Simulation summary

| formula | symmetry | system | functional | remark | result | observed |
|---|---|---|---|---|---|---|
| CuAgCl2 | P-4m2 | - | DFT-PBEsol | - | calculated minimum direct band gap 0.295 eV | - |
| α-SnS | Pnma, #62 | +1% strain along the [001] axis, no transverse cell relaxation | rev-vdW-DF2 | - | mh* (harmonic average over directions) 0.312 mₑ; strain energy 0.243 meV per atom; σ (uniaxial, tension positive) 0.395 GPa | unstrained SnS (orthorhombic, Pnma): hole mass = 0.95 m_e (density-of-states) |
| ordered Ta0.5Nb0.5Ru3 | P4/mmm, #123 | ε_biax = -1.6% in the (001) plane | LAK | - | density of states within about 0.2 eV of the Fermi energy 1.001 states/eV per atom | - |
| Al8Mn4Hf | I4/mmm, #139 | - | DFT-r2SCAN | - | density of states within about 0.4 eV of the Fermi energy 0.548 states/eV per atom | - |
| ordered Hg0.5Zn0.5S0.375Te0.625 | P3m1, #156 | +2.4% strain applied along the [1-100] axis | Stillinger-Weber (force field) | - | strain energy 2.355 meV per atom; σ (uniaxial, tension positive) 1.147 GPa | - |
| PdLuGe | P63mc, #186 | - | PET-MAD-S 1.6 (machine-learned potential) | - | bulk modulus B0 106 GPa | - |
| RuZrSr2O6 | P4/mmm, #123 | - | DFT-PBE | doubtful | net magnetization 0.21 μ_B/atom | - |
| CoMnGe2O6 | C2/c, #15 | - | PBE+U | - | mean atomic volume 11.9 Å3/atom | - |
| NiAs-type MgSe | P63/mmc | - | DFT-PBE | - | E_f -1.29 eV per atom | MgSe (rocksalt, Fm-3m): formation enthalpy = -272.3 kJ/mol (298 K) |
| akimotoite (MgSiO3) | - | - | PET-OMat-S (machine-learned potential) | - | mean atomic volume 9.1 Å3/atom | volume = 8.75 Å³/atom (diffraction) |
| ordered HfSbTe0.5Se0.5 | P21/m, #11 | at 3 gigapascals | DFT-r2SCAN | - | mean atomic volume 24.7 Å3/atom | - |
| MoSTe | - | free-standing 2D crystal, biaxially strained in plane by -1.5% | DFT-PBEsol | doubtful | EA 3.34 eV | - |
| ZnAu3Mg2 | R-3m, #166 | - | MACE-MPA-0 (machine-learned potential) | - | bulk modulus B0 87 GPa | - |
| alpha-Mg2SiO4 | - | - | HSE06@PBE | - | calculated energy gap 6.64 eV | band gap = 8.7 eV (forsterite, 300 K, normal-incidence specular reflectance) |
| PbCdSTe | P3m1, #156 | - | DFT-PBE | doubtful: it includes the strain energy of another functional's geometry | E_f -0.35 eV per atom | - |
| Ni3PtGe2Si2 | Pm, #6 | ε_biax = +1% in the (100) plane | DFT-PBE | - | mean atomic volume 13.9 Å3/atom | - |